| Compound | Symmetry | expt. | Theory | Result |
|---|---|---|---|---|
| La3Au3Sb4 | I-43d | smallest direct gap 0.7 eV (polycrystal, optical reflectivity) | r2SCAN+rVV10 | calculated minimum vertical gap between the valence and conduction bands 0.84 eV |
| calcium nickel oxide CaNiO$_3$ | Pnma, No. 62 | - | hybrid DFT (HSE06) | calculated minimum vertical gap between the valence and conduction bands 0.77 eV |
| potassium copper scandium sulfide KCuSc$_2$S$_4$ | Cmcm, No. 63 | - | hybrid DFT (HSE06) | calculated minimum vertical gap between the valence and conduction bands 1.92 eV; ρ 3.28 g/cc; energy relative to competing phases 19 meV/atom |
| potassium actinium gallium selenide KAc$_2$GaSe$_5$ | I4/mcm, No. 140 | - | hybrid DFT (HSE06) | calculated minimum vertical gap between the valence and conduction bands 1.70 eV; ρ 5.95 g/cc |
| lithium copper aluminum sulfide LiCuAl$_2$S$_4$ | Pmn2$_1$, No. 31 | - | hybrid DFT (HSE06) | calculated minimum vertical gap between the valence and conduction bands 3.49 eV |
| NbSbO4 | Cc | NbSbO4 (Pna21): band gap 3.1 eV (powder, diffuse reflectance); NbSbO4 (Pna21): band gap 3.1 eV (powder) | hybrid DFT (HSE06) | calculated minimum vertical gap between the valence and conduction bands 3.73 eV; calculated band gap with SOC 3.65 eV |
| Bi$_6$MoO$_9$Cl$_6$ | Pc, No. 7 | - | hybrid DFT (HSE06) | calculated minimum vertical gap between the valence and conduction bands 3.12 eV; calculated band gap with SOC 2.69 eV |
| Rb$_3$Mg$_2$BrCl$_6$ | P4/mmm, No. 123 | - | hybrid DFT (HSE06) | calculated minimum vertical gap between the valence and conduction bands 5.84 eV |
| W$_2$SeS$_3$ | Pbcm, No. 57 | - | hybrid DFT (HSE06) | calculated minimum vertical gap between the valence and conduction bands 1.81 eV; calculated band gap with SOC 1.46 eV |
| LaAsS | Pnma | - | r2SCANh | calculated minimum vertical gap between the valence and conduction bands 0.89 eV; calculated band gap with SOC 0.84 eV; ρ 5.62 g/cc; energy relative to competing phases -96 meV/atom |
| lead vanadium oxide PbV$_2$O$_7$ | P$\bar{3}$1c, No. 163 | - | hybrid DFT (HSE06) | calculated minimum vertical gap between the valence and conduction bands 3.84 eV |
| beta-tin tetraborate | - | density 4.44 g/cm³ (β, calculated from X-ray cell) | hybrid DFT (HSE06) | calculated minimum vertical gap between the valence and conduction bands 5.42 eV; calculated band gap with SOC 4.73 eV; ρ 4.45 g/cc; energy relative to competing phases 10 meV/atom |
| Cs6CaV2O8Te | P-3m1 | - | DFT (r2SCAN) | calculated minimum vertical gap between the valence and conduction bands 2.42 eV |
| SrRh2O4 | Pnma | - | hybrid DFT (HSE06) | calculated minimum vertical gap between the valence and conduction bands 2.48 eV; calculated band gap with SOC 2.49 eV |
| chalcopyrite lithium indium telluride | - | band gap 1.46 eV (chalcopyrite), band gap 1.5 eV (tetragonal, direct) | hybrid DFT (HSE06) | calculated minimum vertical gap between the valence and conduction bands 2.32 eV; calculated band gap with SOC 2.02 eV |
| Ag4(SO4)Te | P213 | - | r2SCANh | calculated minimum vertical gap between the valence and conduction bands 1.91 eV; calculated band gap with SOC 1.77 eV; ρ 6.50 g/cc; energy relative to competing phases -18 meV/atom |
| Lu$_3$Mg$_2$GaHf$_2$O$_{12}$ | I4$_1$/acd, No. 142 | - | hybrid DFT (HSE06) | calculated minimum vertical gap between the valence and conduction bands 5.89 eV |
| half-Heusler TaRuSb | - | - | r2SCAN+rVV10 | calculated minimum vertical gap between the valence and conduction bands 2.17 eV |
| PbBe3O4 | P-62c | - | hybrid DFT (HSE06) | calculated minimum vertical gap between the valence and conduction bands 4.48 eV |
| copper iron vanadium oxide Cu$_3$Fe$_4$V$_6$O$_{24}$ | P$\bar{1}$, No. 2 | - | r2SCAN+U | calculated minimum vertical gap between the valence and conduction bands 1.86 eV |
| magnesium gallium telluride MgGa$_2$Te$_4$ | I$\bar{4}$, No. 82 | - | r2SCAN+rVV10 | calculated minimum vertical gap between the valence and conduction bands 2.08 eV |
| monoclinic thallium indium disulfide | - | smallest direct gap 2.58 eV (layered, 10 K, absorption and reflection spectroscopy) | hybrid DFT (HSE06) | calculated minimum vertical gap between the valence and conduction bands 2.15 eV |
| ZnHf(BO$_3$)$_2$ | R$\bar{3}$, No. 148 | - | r2SCANh | calculated minimum vertical gap between the valence and conduction bands 6.31 eV; ρ 6.14 g/cc; energy relative to competing phases 39 meV/atom |
| potassium tetrasilicate | P6$_3$/m, No. 176 | K2Si4O9 (phase not stated): density 2.335 g/cm³ | HSEsol | calculated minimum vertical gap between the valence and conduction bands 6.99 eV; ρ 3.13 g/cc; energy relative to competing phases -11 meV/atom |
| cesium potassium tungsten sulfide Cs$_3$KW$_2$S$_8$ | Pbcn, No. 60 | - | HSE06+D3 | calculated minimum vertical gap between the valence and conduction bands 2.92 eV; calculated band gap with SOC 2.91 eV; ρ 4.07 g/cc; energy relative to competing phases 10 meV/atom |
| Ge$_2$Si$_5$H$_2$ | Aem2, No. 39 | - | r2SCAN+D4 | calculated minimum vertical gap between the valence and conduction bands 1.00 eV |
| Li11Ti5O16 | P-1 | - | hybrid DFT (HSE06) | calculated minimum vertical gap between the valence and conduction bands 2.08 eV |
| Ba$_3$Si$_2$Se$_2$ | P2$_1$/m, No. 11 | - | hybrid DFT (HSE06) | calculated minimum vertical gap between the valence and conduction bands 1.65 eV; calculated band gap with SOC 1.64 eV |
| aluminum tantalate | Cmmm, No. 65 | AlTaO4 (alumotantite, Pbcn): density 7.47 g/cm³ | PBE0 | calculated minimum vertical gap between the valence and conduction bands 4.33 eV; ρ 7.31 g/cc; energy relative to competing phases 66 meV/atom |
| indium gallium phosphide In$_3$GaP$_4$ | I$\bar{4}$2m, No. 121 | In0.75Ga0.25P (P63mc): band gap 1.6 eV (nanostructure, 10 K, photoluminescence assigned to band-to-band emission) | hybrid DFT (HSE06) | calculated minimum vertical gap between the valence and conduction bands 1.61 eV; calculated band gap with SOC 1.58 eV; ρ 4.61 g/cc; energy relative to competing phases 12 meV/atom |
| cadmium platinum selenide Cd$_{23}$PtSe$_{24}$ | Cm, No. 8 | - | hybrid DFT (HSE06) | calculated minimum vertical gap between the valence and conduction bands 0.73 eV; ρ 6.69 g/cc; energy relative to competing phases 190 meV/atom |
| perovskite-type rubidium tantalate | - | - | DFT (r2SCAN) | calculated minimum vertical gap between the valence and conduction bands 2.99 eV |